Crystal	Symmetry	System	Theory	Remark	Result	experiment
Li2HfF6	P-31m, No. 162	-	evGW0@r2SCAN	-	theoretical energy band gap 12.67 eV	-
TiCo2NiAl2	Amm2, No. 38	-	PET-OMat-S (machine-learned potential)	-	G_VRH 64.25 GPa; E_VRH 169.8 GPa; Voigt-Reuss-Hill Poisson ratio ν_VRH 0.321; v_L (polycrystal) 6.248 km s⁻¹; S-wave velocity of the polycrystalline material 3.208 km s⁻¹; Debye temperature from elastic constants 462.9 K	-
HgAl2Po4	I-4, No. 82	+3% isotropic strain within the (001) plane	r2SCAN	-	E(ε) − E(0) 5.706 meV per atom; mean in-plane stress σ_∥ (positive = tensile) 0.832 GPa	-
Mg2BeZn2Te5	I-4m2, No. 119	-	revTPSS	doubtful: it includes the strain energy of another functional's geometry	formation energy -0.55 eV per atom	-
K2Fe2Si2O7	P-31m, No. 162	-	r2SCAN	-	largest local magnetic moment (spin contribution) 3.670 μB	-
CdZnSeTe	R3m, No. 160	-	evGW@r2SCAN	-	theoretical minimum direct energy gap 1.056 eV	-
Ir2CoAl2	I4/mmm, No. 139	-	PET-OMat-S (machine-learned potential)	-	elastic stiffness constant C11 92.78 GPa; elastic stiffness constant C12 305.8 GPa; elastic stiffness constant C13 157.3 GPa; elastic stiffness constant C33 304.2 GPa; elastic stiffness constant C44 114.6 GPa	-
YPd5Se	P4/mmm, No. 123	-	HSEsol	-	theoretical energy band gap 0.00 eV	-
YTaN2O	Pmc21	-	MACE-MPA-0 (machine-learned potential)	-	formation energy -2.01 eV per atom	-
TiCo6Si5	Cmmm, No. 65	pressure: 6 GPa	r2SCAN	-	net magnetic moment μ 0.50 μB/atom	-
1T-TaS2	-	-	RPA@r2SCAN	-	formation energy -1.22 eV per atom	TaS2 (phase not stated): formation enthalpy -354 kJ/mol (298.15 K)
Fe7Pt	Pmmm, No. 47	-	PBEsol	-	bulk modulus B_0 191 GPa	-
C10H8N2O2S	P-1, No. 2	-	SevenNet-l3i5+D3(BJ) (machine-learned potential)	-	volume 10.3 A^3/atom	volume 10.55 Å³/atom (100 K, diffraction)
Zr8C4O	P-4m2, No. 115	biaxially strained by +1.5% in the (001) plane, cell otherwise fixed	WC	-	average DOS within approximately ±0.4 eV of the Fermi level 0.561 states/eV per atom	-
ZnH2	P42/mnm	-	r2SCAN	-	theoretical minimum direct energy gap 2.397 eV	-
TiNiCu4Al2	Pmmm, No. 47	-1% isotropic strain within the (010) plane	SevenNet-0 (machine-learned potential)	doubtful: it relaxed to a cell whose proportions differ from the given one's by over 8%	E(ε) − E(0) 1.342 meV per atom; mean in-plane stress σ_∥ (positive = tensile) -1.697 GPa	-